derived from a search for surface states (r2SCAN) run on monoclinic SrNb2O6 finished: share of the crystal's semilocal gap that the face keeps = 88 %
r2SCAN+rVV10 run on Sc5As4Te in Immm, No. 71 finished: shear modulus = 60 GPa, Young's modulus = 147 GPa
hybrid DFT (HSE06) run on CaAl2S4 in Fddd, No. 70 finished: calculated band gap = 4.6 eV [measured: band gap = 4.83 eV (single crystal, 13 K, optical absorption)]
DFT (r2SCAN) run on Ni3Si4 in C2/m, No. 12, slab: large (remark: −0.44 eV and +0.16 eV on other faces) finished: adsorption energy of N by r2SCAN = -0.36 eV
DFT (r2SCAN) run on ScMgIn in P-62m finished: volume = 23 Å³ per atom
DFT (r2SCAN) run on Zr3SiN in Cmcm, No. 63, (0 1 1) surface finished: work function = 3.6 eV
r2SCAN+DMFT at 600 K with J = 0.2 eV run on layered perovskite Sr2MoO4 in I4/mmm, j: 0.2, double counting: following, kelvin: 600 finished: magnetic ions' share of the states at the poorer edge of the gap by DMFT, taken as 0 if there is no gap or a wide band sets it = 0.00 %
r2SCAN+rVV10 run on ordered MgTe0.75Se0.25 in Pmn21, No. 31, (2 1 0) surface finished: surface energy = 0.5 J/m²
DFT-PBEsol run on CoSi4 in I4/mmm finished: net moment = 0.0 μB per atom
RPBE run on B35 CoSn, (0001) surface, ISPIN = 1 finished: work function = 4.4 eV
r2SCAN+rVV10 run on Nd2ZnSb4 in P-4m2, No. 115, (1 1 0) surface finished: work function = 4.3 eV
r2SCANh run on Sr16Ge7WO32 in P1, No. 1 finished: energy of formation = -2.7 eV per atom